Computed values

DFT-PBEsol gives GeSiO4 (Cmmm) a mean atomic volume of 8.6 Å³/atom.
DFT-PBEsol gives Sn₂InNi₃ (P6/mmm, #191) a shear modulus (VRH average) of 58.73 GPa, a polycrystalline Young's modulus (Hill) of 152.7 GPa, an elastic stiffness constant C11 of 201.5 GPa, an elastic stiffness constant C12 of 100.2 GPa, an elastic stiffness constant C13 of 74.51 GPa and an elastic stiffness constant C33 of 246.9 GPa.
r2SCAN+rVV10 gives MoPt2Se4Te2 (P-3m1) a density of 8.598 g/cc, an average distance from each atom to its closest neighbor of 2.598 angstrom, a unit cell dimension a of 3.847 angstrom, a lattice parameter c of 15.93 angstrom and an average nearest-neighbor distance at the 6-coordinate Mo site of 2.622 angstrom.
rSCAN predicts that face-centered tetragonal indium has an electronic density of states near the Fermi level (within about 0.2 eV) of 0.446 states/eV per atom and a ⟨v_F⟩ of 15.43 10⁵ m/s.
rMS-RPBEl predicts that PdNiVTi₅ (Pmm2, #25) (+4.5% biaxial strain in the (100) plane) has a calculated VBM–CBM gap of 0.00 eV.
rVV10 predicts that W₂HfS₂Se₄ (P3m1, #156) has a mean atomic volume of 21.8 Å³/atom.
HISS predicts that La₄Se₃O₄ (Amm2, #38) (-2.4% biaxial strain in the (010) plane) has a calculated VBM–CBM gap of 2.11 eV. Experiment gives unstrained La4Se3O4 (Amm2) an optical gap of 1.9 eV (roughly, at an unstated temperature, by diffuse reflectance).
DFT-HSE06 predicts that Fe₂As (diiron arsenide) (P4/nmm, #129) has a calculated VBM–CBM gap of 0.00 eV. When it is measured, the band gap is 0 eV (metallic, no gap).
DFT (LDA) predicts that CuTi₃ (P4/mmm, #123) (remark: doubtful) has a ⟨v_F⟩ of 2.108 10⁵ m/s.
DFT-HSE06 predicts that Al₃PSb₂ (Imm2, #44) (+4.5% biaxial strain in the (001) plane, other dimensions held) has a calculated smallest valence-to-conduction band gap at the same k-point of 1.457 eV.
DFT-r2SCAN gives Mg₅S₃SeTe (Imm2, #44) (+6.75% shear strain between [100] and [010]) a total (electronic + ionic) dielectric constant of 6.8.
QSGW predicts that BaNaSeF (P4/nmm, #129) has a calculated smallest valence-to-conduction band gap at the same k-point of 5.272 eV.